DFT results

Calculations on trigonal TiSTe [P-3m1, no. 164] with DFT (LDA) (remark: without LO-TO splitting) yield an ω$_{max}$(Γ) of 365 cm-1. In the lab, CaZrO3 (Pnma) shows a bulk modulus of 154 GPa (high-pressure diffraction). With MACE-MPA-0 (machine-learned potential), we obtain for rhombohedral calcium zirconium oxide (CaZrO$_3$) [R-3, no. 148] a bulk modulus of 115 GPa. With TASK, we obtain for Sn2GeS5Se [P3m1] a directionally averaged hole effective mass (harmonic mean) of 0.533 m₀. Calculations on tetragonal Cd$_5$OSe$_4$ [I-4m2, no. 119] with SevenNet-l3i5 (machine-learned potential) yield a polycrystalline shear modulus in the Voigt-Reuss-Hill approximation of 14.41 GPa, an aggregate Young's modulus Y (VRH) of 39.52 GPa, a c$_{11}$ of 77.47 GPa, a c$_{12}$ of 34.90 GPa, a c$_{13}$ of 44.93 GPa and a c$_{33}$ of 57.50 GPa. With DFT-r2SCAN, we obtain for trigonal Ta$_2$ZrSi$_3$C$_6$ [P3m1, no. 156] a formation energy of -0.08 eV per atom. Calculations on TeBr3 [Cm] with PET-OMat-S+D3(BJ) (machine-learned potential) yield a minimum optical phonon frequency ω$_{min}$ at the Γ point (imaginary modes negative) of 25.28 cm-1. With DFT (LDA), we obtain for PdSiS3 [C2/m] (remark: doubtful: it includes the strain energy of another functional's geometry) a formation energy of -0.63 eV per atom. Calculations on tetragonal TiRh$_2$Al$_3$ [P4/mmm, no. 123] ((001) in-plane biaxial strain of +1.5%, no out-of-plane cell relaxation) with r2SCAN+rVV10 yield a calculated band gap of 0.00 eV. With DFT-r2SCAN, we obtain for tau-MnAl [P4/mmm] (-2.4% biaxial strain in the (110) plane) (remark: without LO-TO splitting) an ω$_{max}$(Γ) of 346 cm-1. Calculations on Ba2CN2I2 [C2/m] with GLLB-SC yield a directionally averaged hole effective mass (harmonic mean) of 1.354 m₀. With BLYP, we obtain for ZrFeRhGa [F-43m] (-0.75% biaxial strain in the (001) plane) an electronic DOS in a window of about ±0.2 eV centered on the Fermi energy of 0.202 states/eV per atom, a mean magnitude of the group velocity on the Fermi surface of 2.604 10⁵ m/s, a strain energy per atom of 1.559 meV/atom and a direction-averaged in-plane stress σ$_{ip}$ (positive for tension) of -1.963 GPa. Calculations on tetragonal NaAlZrO$_4$ [I-4, no. 82] with TM yield an average electron effective mass of 0.60 m₀.